At the PET-OMat-S+D3(BJ) (machine-learned potential) level, tantalum pentoxide (Ta₂O₅) (Pmm2, #25) (+1.2% biaxial strain parallel to (001)) (remark: doubtful) shows a strain-induced change in total energy of 4.110 meV atom⁻¹ and a mean in-plane normal stress in the tension-positive convention of 4.396 GPa. At the PET-OMAD-S+D3(BJ) (machine-learned potential) level, Bi₄Te₂Se (R3̄m, #166) (uniaxial [11̄00] strain of -0.8%) shows a mean atomic volume of 30.4 Å³ per atom. According to DFT-r2SCAN, copper thiophosphate (Cu₃PS₄) (Pm, #6) (+1.6% biaxial strain parallel to (001)) has a mean atomic volume of 17.8 Å³ per atom. Experiment gives unstrained Cu3PS4 (Pmn21) a volume of 17.52 Å³/atom (diffraction). According to DFT-PBEsol, Ni₂GaSb (Pmn2₁, #31) has an enthalpy of formation of -0.29 eV per atom. At the DFT-PBE level, MnCoPdNi (Pmm2) (-3% biaxial strain in the (001) plane, other dimensions held) shows a calculated band gap E_g of 0.00 eV. At the DFT-r2SCAN level, ordered TiS₁.₂₅Se₀.₇₅ (P3m1, #156) (P3m1 atomic arrangement with 10% mixed pairs) shows a calculated band gap E_g of 0.00 eV. According to DFT-r2SCAN, tetragonal strontium zirconate has an enthalpy of formation of -3.64 eV per atom. In the lab, SrZrO3 (Pnma) shows a formation enthalpy of -1767.3 kJ/mol (298 K). According to DFT-PBE, YSc₄N₅ (Immm, #71) (-1% biaxial strain parallel to (100)) has a longest Sc bond length in the first coordination shell of 2.330 Å and a perpendicular strain ε_⊥ along the (100) normal of 0.471 %. According to DFT-PBE, TbFe₄As₂ (P4₂/mnm, #136) has a unit-cell parameter a of 7.265 Å and a c of 3.841 Å. At the DFT-PBE level, potassium tritelluride (K₂Te₃) (Pnma, #62) (+1.5% biaxial strain parallel to (001)) shows a mean atomic volume of 40.1 Å³ per atom. As measured, unstrained K2Te3 (Pnma) has a volume of 38.32 Å³/atom (diffraction). According to DFT-PBEsol, VFeCoGe (F4̄3m, #216) (uniaxial [111] strain of -2.25%) has a net magnetic moment μ of 0.48 μ_B/atom. Experimentally, unstrained VFeCoGe (alloy, Im-3m) has a saturation moment per atom of 0.4481 μB (100 K, magnetization isotherm to 3 T). At the MACE-MPA-0 (machine-learned potential) level, IrRhNiAl3 (P3m1) shows a mean atomic volume of 13.3 Å³ per atom. At the DFT-PBEsol level, In₃NAs₂ (P3m1, #156) (lattice fixed to that of In₃NP₂) shows a D(E) averaged from about 0.2 eV below to about 0.2 eV above E_F of 0.119 states/eV per atom. At the MACE-MPA-0 (machine-learned potential) level, W₄Ag (Fmmm, #69) shows a mean atomic volume of 16.3 Å³ per atom. According to DFT (LDA), manganese(II) bromide (MnBr₂) (P3̄m1, #164) (lattice fixed to that of CoBr₂) has a maximum site-projected spin moment of 4.242 μB. When unstrained MnBr2 (trigonal, P-3m1) is measured, the ordered moment is 5 μB (for Mn, 1.35 K). At the DFT-PBE level, CdZnNbVO₇ (P1, #1) (-3% biaxial strain parallel to (001)) shows a unit-cell parameter a of 5.203 Å, a lattice parameter b of 5.266 Å, a c of 6.057 Å, a mass density of 4.627 g cm⁻³, an average nearest-neighbour interatomic distance of 1.818 Å and a minimum first-shell coordination distance d_min of Nb of 1.843 Å. At the DFT-PBEsol level, K2Te (Pnma) shows a mass density of 2.867 g cm⁻³, an average nearest-neighbour interatomic distance of 3.455 Å, a unit-cell parameter a of 8.636 Å, a lattice parameter b of 5.277 Å, a c of 10.46 Å and a mean distance between the K site and its first-shell neighbors of 3.954 Å. Experiment gives K2Te (Fm-3m) a density of 2.5 g/cm³. According to DFT-PBE, Nb₃WC₂ (Cm, #8) (remark: doubtful: it includes the strain energy of another functional's geometry) has an enthalpy of formation of -0.47 eV per atom. At the PW91 level, CsCdCl3 (R-3m) shows a calculated band gap E_g of 3.07 eV. In experiments on CsCdCl3 (P63/mmc), the optical gap is 4.75 eV (optical absorption). According to DFT-HSE06, SiC₇ (P4̄3m, #215) (+2.4% biaxial strain parallel to (001)) has a calculated band gap E_g of 3.11 eV. According to DFT-PBE, Hf₂Mo₂CN (Cmmm, #65) ((010) plane strained biaxially by +3%, remaining dimensions unchanged) has a D(E) averaged from about 0.2 eV below to about 0.2 eV above E_F of 0.661 states/eV per atom. At the PET-MAD-S 1.6 (machine-learned potential) level, K4AsF (R-3m) shows a mean atomic volume of 29.7 Å³ per atom. According to GLLB-SC, calcite-type zinc carbonate (+0.5% biaxial strain parallel to (0001)) has a CBM effective mass of 0.70 mₑ. According to CHGNet 0.3.0 (machine-learned potential), HfZrVO₆ (P3m1, #156) has a lowest zone-center optical phonon frequency (negative if imaginary) of -189.2 cm⁻¹. At the PET-OMat-S (machine-learned potential) level, TbCo₂Ni₃ (Cmmm, #65) ((100) plane strained biaxially by +2%, remaining dimensions unchanged) shows a strain-induced change in total energy of 10.11 meV atom⁻¹ and a mean in-plane normal stress in the tension-positive convention of 5.677 GPa. According to DFT-r2SCAN, Pb₃Ge₅ (Pm, #6) has an enthalpy of formation of 0.20 eV per atom. At the HSEsol level, Na2AuScF6 (Fm-3m) shows a calculated band gap E_g of 2.56 eV. According to DFT-r2SCAN, Rb₂AgSbBr₆ (Fm3̄m, #225) (lattice fixed to that of K₂AgSbBr₆) has a harmonic average of the effective mass of holes over crystal directions of 0.332 mₑ. According to rev-vdW-DF2, AuAlAsCl (P3m1, #156) (remark: doubtful) has a Fermi velocity averaged over the Fermi surface of 4.194 10⁵ m/s. According to GW (G0W0 from PBE), ordered Sc₀.₅In₀.₅N (P4/mmm, #123) has a calculated minimum direct band gap of 1.130 eV. At the PET-OMAD-S (machine-learned potential) level, KH (Fm-3m) shows a polycrystalline longitudinal elastic wave velocity v_l of 4.337 km s⁻¹, a polycrystalline shear wave velocity of 2.670 km s⁻¹ and a Debye temperature from elastic wave velocities of 312.9 K. According to DFT-PBEsol, AuAlTe₂ (P3m1, #156) (-1.2% biaxial strain parallel to (0001)) has a unit-cell parameter a of 4.375 Å, a c of 7.190 Å, a mass density of 6.677 g cm⁻³, an average nearest-neighbour interatomic distance of 2.633 Å, a minimum first-shell coordination distance d_min of Al of 2.573 Å and a longest Al bond length in the first coordination shell of 2.750 Å.